Computed values

Within HSE06 hybrid DFT, ZrO2 (#137) is found to have a calculated lowest direct bandgap of 5.813 eV. Experimentally, ZrO2 (tetragonal, P42/nmc) has a smallest direct gap of 5.87 eV (film, nanostructure, 5 nm layers in Al2O3 nanolaminate, Al2O3 absorption subtracted, optical transmission and reflection).

TiGeO4 (#65) (biaxially strained by -2% in the (100) plane) was studied in GW (G₀W₀@PBEsol), where its calculated lowest direct bandgap equals 3.003 eV.

A sheet of Mo2SSe3 (-0.8% biaxial strain in its plane) was studied in GFN1-xTB (tight binding) (remark: doubtful), where its reciprocal of the direction-averaged inverse hole effective mass equals 2.365 m_e.

Within DFT-LDA, w-BN (P63mc) is found to have a Hill shear modulus of 405.3 GPa, a VRH Young's modulus of 905.4 GPa, a stiffness matrix element C11 of 980.0 GPa, a stiffness matrix element C12 of 137.3 GPa and a stiffness matrix element C13 of 57.07 GPa. Measurements on BN (cubic, F-43m) find a shear modulus of 409 GPa. Measurements on BN (phase not stated) find a Young's modulus of 33.9 GPa (ceramic, 296 K, hot-pressed, perpendicular orientation).

Within DFT (PBE), LuAsSe2Te2 (#187) is found to have a density of states within about 0.2 eV of the Fermi energy of 0.735 states/eV per atom.

VMo3S4Se4 (#156) was studied in PBE+D2, where its total magnetic moment per atom equals 0.07 μB/atom.

SbB3N4 (#25) was studied in MACE-MPA-0 (machine-learned potential) (remark: doubtful: it includes the strain energy of another functional's geometry), where its ΔE_f equals -0.12 eV per atom.

Within PBE+D3(BJ), BiAuSSe (#160) is found to have a mean atomic volume of 27.0 Å3/atom.

PbBaH6 (#166) (at 12 gigapascals) was studied in MACE-MPA-0 (machine-learned potential), where its mean atomic volume equals 11.3 Å3/atom.

Within r2SCAN meta-GGA, NbTaLi2O6 (#146) is found to have a calculated lowest direct bandgap of 4.117 eV.

Within PBEsol+D3(BJ), AlGa5N6 (#8) (+4.5% biaxial strain in (100), no Poisson relaxation) is found to have a calculated band gap of 1.32 eV.

Within SevenNet-l3i5 (machine-learned potential), BiIn (#129) is found to have a ΔE_f of -0.01 eV per atom.

PtCoFeMn (#25) was studied in vdW-DF2 (remark: doubtful: it includes the strain energy of another functional's geometry), where its ΔE_f equals 0.02 eV per atom.

Within PET-OMAD-S (machine-learned potential), In5AlP5As (P3m1) (+0.8% uniaxial strain along [1-100]) is found to have an E(ε) − E(0) of 0.437 meV per atom and a σ (uniaxial, tension positive) of 0.684 GPa.

Within DFT (PBE), zincblende AlAs (biaxially strained by +0.8% in the (110) plane) is found to have a reciprocal of the direction-averaged inverse hole effective mass of 0.220 m_e, an E(ε) − E(0) of 1.296 meV per atom and a direction-averaged in-plane stress σ_ip (positive for tension) of 1.123 GPa.

Cd5Se2Te3 (Cm) was studied in WC, where its calculated lowest direct bandgap equals 0.462 eV.

Within DFT (PBE), FeCo (#65) (+1.5% [100] uniaxial strain) is found to have a density of states within about 0.2 eV of the Fermi energy of 0.870 states/eV per atom, an average v_F of 3.689 10⁵ m/s, a spin polarization around the Fermi energy of -63.43 % and a maximum local spin moment of 2.576 μ_B. Experiment gives unstrained FeCo (ordered CsCl type, Pm-3m) an ordered moment of 3.05 μB (for Fe, approximate).

Al3PAs2 (I-4m2) (+0.75% uniaxial strain along [100]) was studied in HSE06@PBE, where its calculated band gap equals 2.06 eV.

Within DFT (PBEsol), Mn3PtO (P-4m2) (+1.6% uniaxial strain along [110], other dimensions held) is found to have a density of states within about 0.4 eV of the Fermi energy of 0.932 states/eV per atom, a maximum local spin moment of 2.805 μ_B, an E(ε) − E(0) of 1.711 meV per atom and a σ (uniaxial, tension positive) of 3.805 GPa.

AlAgS2 (#156) was studied in WC, where its E − E(I-42d) equals 28.39 meV per atom.

ScBa2Ag3O7 (Pmmm) (at 8 GPa) was studied in HSEsol, where its calculated band gap equals 0.00 eV.

RhSr4SbO8 (#12) was studied in r2SCAN+D3(BJ), where its calculated band gap equals 0.30 eV.

tetragonal AlNaH4 was studied in DFT (PBEsol) (remark: without LO-TO splitting), where its highest Γ-point phonon frequency equals 1749 cm-1. As measured, it has a highest zone-centre phonon of 1762 cm⁻¹ (Raman).

A sheet of WMoTe4 (+0.8% biaxial strain in its plane) was studied in DFT-LDA (remark: without LO-TO splitting), where its highest Γ-point phonon frequency equals 290 cm-1.